First-principles data

PBE run on ZrSi4GeN8 in I-4, neutral N vacancy (next to 2 Si), 28-atom cell finished: calculated widest gap near the Fermi level = 0.635 eV, calculated gap between filled and empty levels = 0.193 eV
PBE+D3(BJ) run on chalcopyrite copper aluminium disulphide finished: calculated widest gap near the Fermi level = 1.653 eV, calculated gap between filled and empty levels = 1.653 eV; vs expt.: band gap 3.5 eV (chalcopyrite)
PBE0@PBE run on Al3AsGa2P4 in Cm, No. 8 finished: calculated widest gap near the Fermi level = 2.502 eV, calculated gap between filled and empty levels = 2.502 eV
HSE06 run on ordered Ge1.5Sn1.5N4 in R-3m, No. 166, aluminum replacing tin, site fraction 1/6 finished: calculated widest gap near the Fermi level = 1.592 eV, calculated gap between filled and empty levels = 0.000 eV, net spin moment of the cell = 0.986 μB, largest spin moment on one atom = 0.137 μB
HSE06@PBE run on Br2Mo2S in Cmcm, No. 63 finished: calculated widest gap near the Fermi level = 1.836 eV, calculated gap between filled and empty levels = 1.836 eV; vs expt.: band gap 1.64 eV (single crystal, direct, freshly cleaved bulk crystal surface, p-type, scanning tunneling spectroscopy)
r2SCAN+D3(BJ) run on ordered AlP0.25As0.75 in Pmm2, No. 25, tin replacing arsenic (site 2 of 2), site fraction 1/12 finished: calculated widest gap near the Fermi level = 1.163 eV, calculated gap between filled and empty levels = 0.000 eV
HSE06 run on N2SeTh2 in I4/mmm, No. 139, bromine replacing selenium, site fraction 1/5 finished: calculated widest gap near the Fermi level = 2.506 eV, calculated gap between filled and empty levels = 0.000 eV
HSE06@PBE run on Cd2HgSe4Zn in P3m1, No. 156, neutral selenium monovacancy (next to 1 Cd and 3 Hg), supercell of 32 atoms finished: calculated widest gap near the Fermi level = 1.479 eV, calculated gap between filled and empty levels = 1.479 eV
PBEsol0 run on WMoSe2S2 in P3m1 finished: calculated widest gap near the Fermi level = 1.589 eV, calculated gap between filled and empty levels = 1.589 eV; vs expt.: WMoSe2S2 (alloy, P63/mmc): optical gap 1.74 eV (nanostructure, UV-Vis absorbance)
PBE0@PBE run on SSeW in Pm, No. 6 finished: calculated widest gap near the Fermi level = 2.016 eV, calculated gap between filled and empty levels = 2.016 eV; vs expt.: SSeW (P3m1): optical gap 1.84 eV (film, 1 layer, photoluminescence band centre)
HSE06@PBE run on ordered Hg0.5Zn0.5S in P3m1, No. 156, neutral zinc-on-mercury antisite defect, supercell of 36 atoms finished: calculated widest gap near the Fermi level = 1.624 eV, calculated gap between filled and empty levels = 1.624 eV
LDA run on Ga2InN3 in P3m1 finished: calculated widest gap near the Fermi level = 0.481 eV, calculated gap between filled and empty levels = 0.481 eV
PBE run on GaAlO3 in Cm, neutral Ga-on-Al antisite (6-fold site), 30-atom cell finished: calculated widest gap near the Fermi level = 2.916 eV, calculated gap between filled and empty levels = 2.916 eV; vs expt.: GaAlO3 (alloy, R-3c): band gap 6.45 eV (film, XPS energy-loss onset)
HSEsol run on ClNNaSc in R3m, No. 160 finished: calculated widest gap near the Fermi level = 4.703 eV, calculated gap between filled and empty levels = 4.703 eV
PBEsol run on S6Sn2Zr, phosphorus replacing sulfur (next to 1 Sn and 2 Zr) in a sheet, P doping level: 5.56% finished: calculated widest gap near the Fermi level = 0.432 eV, calculated gap between filled and empty levels = 0.000 eV
HSEsol run on CdZnSeTe in R3m, Sb substituting for Zn, 1 in 7 (remark: doubtful) finished: calculated widest gap near the Fermi level = 1.084 eV, net spin moment of the cell = 1 μB
PBEsol run on CaCl2 (calcium dichloride) in Fm-3m, No. 225 finished: calculated widest gap near the Fermi level = 4.704 eV, calculated gap between filled and empty levels = 4.704 eV; vs expt.: CaCl2 (Pnnm): band gap 10.5 eV (single crystal, XPS and quantum yield)
HSE06 run on tetragonal lead(II) titanate in P4mm, No. 99 finished: calculated widest gap near the Fermi level = 3.210 eV, calculated gap between filled and empty levels = 3.210 eV
LDA run on Al6AsP2Sb3 in Pmm2, No. 25, neutral aluminum monovacancy (site 1 of 6), supercell of 24 atoms finished: calculated widest gap near the Fermi level = 0.718 eV, calculated gap between filled and empty levels = 0.000 eV
HSE06@PBE run on CdMg2O4Zn in P1, No. 1, neutral oxygen monovacancy (site 8 of 8), supercell of 32 atoms finished: calculated widest gap near the Fermi level = 1.932 eV, calculated gap between filled and empty levels = 1.932 eV
HSE06@PBE run on HfO8Si3 in C2/m, No. 12 finished: calculated widest gap near the Fermi level = 5.512 eV, calculated gap between filled and empty levels = 5.512 eV
HSE06@PBE run on Tl3AsSe2S in Cm, neutral S-on-Se antisite, 28-atom cell finished: calculated widest gap near the Fermi level = 1.513 eV, calculated gap between filled and empty levels = 1.513 eV
PBE+D3 run on Ga3AlO6 in Cm, neutral O vacancy (site 3 of 6), 40-atom cell finished: calculated widest gap near the Fermi level = 1.942 eV, calculated gap between filled and empty levels = 1.942 eV; vs expt.: Al0.5Ga1.5O3 (alloy, monoclinic beta, C2/m): band gap 5.15 eV (film, XPS energy loss onset)
HSE06@PBE run on BrClLi6O2 in P4/mmm, No. 123, neutral bromine monovacancy, supercell of 40 atoms finished: calculated widest gap near the Fermi level = 3.070 eV, calculated gap between filled and empty levels = 1.016 eV, net spin moment of the cell = 1 μB, largest spin moment on one atom = 0.010 μB
HSE06@PBE run on GeSi5C6 in P3m1 finished: calculated widest gap near the Fermi level = 2.592 eV, calculated gap between filled and empty levels = 2.592 eV
PBE+D3 run on In2GaAlP4 in R3m finished: calculated widest gap near the Fermi level = 0.829 eV, calculated gap between filled and empty levels = 0.829 eV; vs expt.: Al0.25Ga0.25In0.5P (alloy, F-43m): band gap 2.25 eV (disordered alloy, at direct-indirect crossover composition)
r2SCAN run on ordered ZnS0.5Te0.5 in P3m1, No. 156, neutral zinc monovacancy (next to 3 S and 1 Te), supercell of 36 atoms finished: calculated widest gap near the Fermi level = 1.196 eV, calculated gap between filled and empty levels = 0.000 eV; vs expt.: undoped ZnS0.5Te0.5 (alloy): band gap 2.36 eV
HSE06@PBE run on Al3As3GaP in R3m, No. 160 finished: calculated widest gap near the Fermi level = 1.896 eV, calculated gap between filled and empty levels = 1.896 eV
PW91 run on MgZnO2 in P3m1, neutral O vacancy (next to 1 Mg and 3 Zn), 32-atom cell finished: calculated widest gap near the Fermi level = 1.701 eV, calculated gap between filled and empty levels = 1.701 eV; vs expt.: MgZnO2 (alloy, P63mc): band gap 4.5 eV (film)
HSE06 run on Hf2S6Ti in C2/m, No. 12, neutral sulfur monovacancy (next to 1 Hf and 2 Ti), supercell of 27 atoms (remark: doubtful) finished: calculated widest gap near the Fermi level = 0.782 eV
HSE06 run on Ge3Si13 in Pm finished: calculated widest gap near the Fermi level = 1.190 eV, calculated gap between filled and empty levels = 1.190 eV
r2SCAN+D3(BJ) run on MoSTe in R3m, No. 160 finished: calculated widest gap near the Fermi level = 0.587 eV, calculated gap between filled and empty levels = 0.587 eV